We ran r²SCAN on Sn5GeSi4C2 (Cm, no. 8) (remark: without LO-TO splitting) and found that its highest optical phonon frequency at Γ is 786 cm-1.

When PdAuNiSn2 (P3m1) (-0.5% biaxial strain in the (10-10) plane) is calculated with GGA-PBEsol (remark: without LO-TO splitting), the highest optical phonon frequency at Γ is 212 cm-1.

We ran DD-r²SCANH on InGa2Al3As6 (P3m1) (+4.5% biaxial strain in the (0001) plane, other dimensions held) and found that its calculated bandgap energy is 1.0 eV.

When Sr2IrGe (Amm2, no. 38) is calculated with HSE06 (remark: doubtful: it includes the strain energy of another functional's geometry), the formation enthalpy is -0.5 eV/atom.

When TlHCl2 (R-3m) is calculated with PET-MAD-S 1.6 (machine-learned potential), the formation enthalpy is -0.9 eV/atom.

When calcium molybdate (P21/c, no. 14) is calculated with HSE06, the calculated bandgap energy is 6.2 eV. Experimentally, CaMoO4 (tetragonal scheelite, I41/a) has a band gap of 3.79 eV (powder, UV-vis diffuse reflectance).

When SnGe (R-3m, no. 166) (+2% biaxial strain in (0001), no Poisson relaxation) is calculated with PET-OMat-S (machine-learned potential), the elastic strain energy is 7.133 meV/atom and the mean in-plane normal stress in the tension-positive convention is 1.766 GPa.

When Au2Ag2In3Sn5 (Fmm2, no. 42) is calculated with HSE06, the formation enthalpy is 0.0 eV/atom.

We ran PBEsol+D3(BJ) on antimonselite (antimony selenide) (-3% biaxial strain in (010), no Poisson relaxation) and found that its calculated min. direct gap is 0.854 eV. In the lab, unstrained Sb2Se3 (orthorhombic, Pnma) shows a smallest direct gap of 1.17 eV (298 K).

When half-Heusler VRuSb (F-43m) is calculated with GGA-PBEsol, the atomic volume is 18 Å³/atom.

When CaYAu2Ga4 (Amm2, no. 38) is calculated with GGA-PBEsol, the atomic volume is 19 Å³/atom.

When FeIr3 (I4/mmm, no. 139) is calculated with HSE06, the calculated bandgap energy is 0.0 eV.

We ran LDA on In2B3P2Sb3 (Imm2) and found that its atomic volume is 21 Å³/atom.

We ran GGA-PBEsol on AgAlSO5 (C2/c, no. 15) and found that its transverse acoustic velocity v_T in polycrystalline form is 2.740 km s⁻¹ and its Debye temperature (elastic) is 410.6 K.

We ran GGA-PBEsol on chalcopyrite zinc germanium phosphide (I-42d, no. 122) (-0.5% (001) biaxial strain) and found that its lowest q = 0 optical phonon frequency ν_opt (minus sign if imaginary) is 92.79 cm-1, its mean electronic dielectric constant ε_∞ is 12.26 and its isotropically averaged refractive index n(λ → ∞) is 3.501. Experimentally, unstrained ZnGeP2 (I-42d) has a refractive index of 3.14 (at 2300 nm). Experimentally, unstrained ZnGeP2 (chalcopyrite, I-42d) has an electronic permittivity of 10.07.

When TiSi3C4 (P-4m2) is calculated with LDA, the calculated bandgap energy is 1.0 eV.

When TiNb2Al9 (Fmmm, no. 69) is calculated with r²SCAN, the mass density is 4.190 g/cm3, the mean nearest-neighbour distance is 2.700 Å, the unit-cell parameter a is 5.417 Å, the cell parameter along the b axis is 8.584 Å, the cell length c is 16.24 Å and the ⟨d_NN⟩ (Ti site, 12-fold coordination) is 2.815 Å.

When Sr3Ti2SnO9 (P-3m1) (-1.2% uniaxial strain along [11-20]) is calculated with r²SCAN, the unit-cell parameter a is 5.592 Å, the cell length c is 6.884 Å, the mass density is 5.577 g/cm3, the mean nearest-neighbour distance is 2.113 Å, the d_min(O–first shell) is 1.932 Å and the longest O bond length in the first coordination shell is 2.034 Å.

When NbW6 (R-3m) is calculated with MACE-MPA-0 (machine-learned potential), the formation enthalpy is 0.0 eV/atom.

When MgMnPt2 (Pmmm, no. 47) (+1.5% strain applied along the [110] axis) is calculated with AM05, the density of states within about 0.4 eV of the Fermi energy is 0.361 states/eV per atom and the maximum spin magnetic moment on a single atom is 3.822 μB.

When MnAu2 (I4/mmm, no. 139) is calculated with GGA-PBEsol, the atomic volume is 16 Å³/atom.

When CaGa2SiP2N2 (Fmm2, no. 42) is calculated with r²SCAN, the mass density is 3.840 g/cm3, the mean nearest-neighbour distance is 2.042 Å, the unit-cell parameter a is 7.163 Å, the cell parameter along the b axis is 7.717 Å, the cell length c is 9.312 Å and the mean shortest distance from N to any other atom is 1.754 Å.

When η-manganese(II) nitride (-1.6% strain applied along the [001] axis) is calculated with r²SCAN, the total magnetic moment per atom is 0.0 μ_B/atom.

When Zn5S2SeTe2 (R3m, no. 160) is calculated with r²SCAN (remark: without LO-TO splitting), the highest optical phonon frequency at Γ is 327 cm-1.

We ran HSE06 on In4AlPAs4 (Imm2) (+3% uniaxial strain along [100]) and found that its unit-cell parameter a is 4.352 Å, its cell parameter along the b axis is 4.223 Å, its cell length c is 29.46 Å, its mass density is 5.012 g/cm3, its mean nearest-neighbour distance is 2.576 Å and its d_min(As–first shell) is 2.495 Å.

When HfWAu8 (Cmmm, no. 65) is calculated with GGA-PBEsol (remark: without LO-TO splitting), the highest optical phonon frequency at Γ is 170 cm-1.

When In2MnZnF6 (Fm-3m, no. 225) is calculated with OFR2, the maximum spin magnetic moment on a single atom is 4.557 μB.

When Ba2IrH5 (I4mm) is calculated with HSE06, the atomic volume is 16 Å³/atom.

When Ru3Al (Fm-3m) is calculated with GGA-PBEsol, the density of states within about 0.2 eV of the Fermi energy is 0.955 states/eV per atom, the average Fermi velocity is 2.181 10⁵ m/s, the DOS spin polarization near E_F is -3.39 % and the maximum spin magnetic moment on a single atom is 0.872 μB.

We ran GGA-PBEsol on Hf3Ru2Cu (P4/mmm, no. 123) and found that its (ρλ)_ab is 12.70 10⁻¹⁶ Ω m², its out-of-plane (c-axis) ρλ product is 22.29 10⁻¹⁶ Ω m², its ν_H is 0.306, its polycrystalline longitudinal elastic wave velocity v_l is 4.651 km s⁻¹, its transverse acoustic velocity v_T in polycrystalline form is 2.460 km s⁻¹ and its Debye temperature (elastic) is 321.6 K.

We ran r²SCAN+D3(BJ) on HfSn3Se8 (P-3m1) and found that its maximum zone-centre vibrational frequency of the computational cell is 245.1 cm-1 and its alloy formation enthalpy from the P-3m1 parent compounds SnSe2 and HfSe2 is 44.87 meV/atom.

When VAl5 (P6322, no. 182) is calculated with r²SCAN, the atomic volume is 15 Å³/atom.